Calculated properties

Compound  Symmetry  Case  measured  Method  Remark  Result
Mn2CoO6  -  sheet  -  DFT (PBEsol)  not the ground state; doubtful: the cells may be in different spin or electronic states, so their differences needn't come from the stated change  vacuum work function 7.59 eV
Ni<sub>5</sub>Ir  P-62m, no. 189  (10-10) slab, 7.5 Å film  -  DFT (PBEsol)  -  nearest-neighbor distance averaged over all atoms 2.404 Å; z<sub>max</sub> − z<sub>min</sub> of the slab's atomic positions 6.029 Å; shortest nearest-neighbor distance 2.389 Å
CoFeTa<sub>4</sub>  I422, no. 97  (100) slab, 6.0 Å film  -  DFT (PBEsol)  -  calculated E<sub>gap</sub> 0.00 eV
SnY<sub>2</sub>Te<sub>4</sub>  C2/m, no. 12  (001) slab, 20.3 Å film  -  r2SCAN meta-GGA  -  nearest-neighbor distance averaged over all atoms 2.977 Å; z<sub>max</sub> − z<sub>min</sub> of the slab's atomic positions 20.05 Å; shortest nearest-neighbor distance 2.854 Å
Ni<sub>2</sub>Pt<sub>2</sub>W  C2/m, no. 12  -  -  r2SCAN meta-GGA  -  E<sub>form</sub> -0.21 eV atom⁻¹
NiO<sub>2</sub>  -  fluorine atom occupying an oxygen lattice site in a sheet, 1 in 24  -  HISS  doubtful: the cell's symmetry or starting geometry may have kept it from a lower structure  calculated widest DOS gap near the Fermi level E<sub>F</sub> 1.959 eV; calculated energy gap between occupied and unoccupied states 1.959 eV; maximum local spin moment 0.831 μ_B
TeO3  R-3c  Au substituting for Te, 12.5% Au  -  DFT (PBEsol)  doubtful  total magnetic moment per cell 0.409 μ_B; maximum local spin moment 0.046 μ_B
AlAgPdHf  F-43m, no. 216  germanium atom occupying an aluminum lattice site, 1 in 8  -  HSE06 hybrid DFT  -  energy of substitution 0.65 eV
CuNbO3  P-1  Zn substituting for Cu, 1 in 6  -  r2SCAN meta-GGA  doubtful: a label or description may not fit the structure that was computed  average bond length at the dopant site (3 nearest neighbors) 1.956 Å
chalcopyrite ZnSiAs2  I-42d  Nb substituting for Zn, 6.25% Nb  -  r2SCAN meta-GGA  -  total magnetic moment per cell 1 μ_B; maximum local spin moment 0.624 μ_B
SrPd2ZnGa  I-4m2, #119  -  -  r2SCAN meta-GGA  -  a-axis length 4.321 Å; unit-cell edge length c 10.76 Å
vacancy-ordered double perovskite Cs<sub>2</sub>TeBr<sub>6</sub>  -  -  a = 10.873 Å (diffraction)  HSE06 hybrid DFT  -  a-axis length 11.18 Å